Simulation summary

NaEuZnO3 (space group P63mc) by the Hubbard-I limit (on PBEsol, with multiplets scaled to measurement) → valence-band-to-4f charge-transfer energy 3.32 eV, lanthanide valence in the Hubbard-I approximation 3
rock-salt LiCl by r2SCAN0 → volume 16.5 Å³ per atom [observed: volume = 17.00 Å³/atom (diffraction)]